We ran PBEsol on TaP [I4_1md] and found that its mean atomic volume is 15.5 A^3/atom.
We ran LDA on CaAlF6 [Fm-3m] (+1.5% uniaxial strain along [111]) and found that its mean atomic volume is 15.6 A^3/atom.
When PbHg4Se5 [I-4m2] is calculated with r²SCAN, the mean atomic volume is 31.4 A^3/atom.
When Sc2AuIn [P4/mmm] (at 1 GPa) is calculated with LDA, the mean atomic volume is 19.4 A^3/atom.
We ran PBEsol on Ni3SnN [Pm-3m] (+1.5% biaxial strain in the (111) plane) and found that its mean atomic volume is 11.5 A^3/atom.
When Ga5BSb6 [Pmm2] is calculated with PBEsol, the mean atomic volume is 26.5 A^3/atom.
When Mn6N [P-31m] (+1.6% biaxial strain in the (0001) plane) is calculated with PBEsol, the mean atomic volume is 9.9 A^3/atom.
When Sc2InY2N5 [I4mm] is calculated with PBEsol, the mean atomic volume is 12.8 A^3/atom.
We ran HSE06 on Ca6Ni3Pd2Rh [Immm] and found that its mean atomic volume is 20.7 A^3/atom.
When MgHg2O3 [Pmm2] is calculated with PBEsol, the mean atomic volume is 15.2 A^3/atom.
In the lab, BaBr2 (Pnma) shows a volume of 33.90 Å³/atom (diffraction). When fluorite-type BaBr2 [Fm-3m] is calculated with LAK, the mean atomic volume is 39.2 A^3/atom.
We ran LDA on Ti3Mo2Ni [P4/mmm] and found that its mean atomic volume is 14.2 A^3/atom.